Computed values

| Compound | Space group | Case | Theory | Result | experiment |
|---|---|---|---|---|---|
| InTe₂Y | R3̄m | - | SevenNet-l3i5 (machine-learned potential) | Hill shear modulus 12.70 GPa; E_Hill 32.73 GPa; elastic constant C11 46.37 GPa; elastic constant C12 13.47 GPa; elastic constant C13 18.02 GPa; elastic constant C33 40.46 GPa | - |
| geikielite (MgO₃Ti) | - | -3.6% strain applied along the [11̄00] axis | AM05 | atomic volume 10 Å³/atom | unstrained MgO3Ti (R-3): volume 10.26 Å³/atom (diffraction) |
| Ga2N | P63mc | - | LDA | calculated VBM–CBM gap 0.0 eV | - |
| CdSc₄Zr | P4/mmm | - | r2SCAN | D(E) averaged from about 0.4 eV below to about 0.4 eV above EF 1.313 states/eV per atom; maximum zone-centre phonon frequency ω_max of the modelled cell 219.7 cm⁻¹ | - |
| CdHg3Zn2S6 | P3m1 | - | r2SCAN | atomic volume 24 Å³/atom | - |
| Ba₂CN₂O | R3̄m | - | HSE06+BSE | ground-state direct-exciton binding energy 0.641 eV; lowest bright exciton energy 3.558 eV; BSE refractive index at 589 nm 1.980 | - |
| B-O₅V₂ | - | - | r2SCAN | atomic volume 10 Å³/atom | O5V2 (Pmmn): volume 12.91 Å³/atom (diffraction) |
| Al₂Ga₃P₅ | R3m | - | LDA | calculated VBM–CBM gap 1.5 eV | - |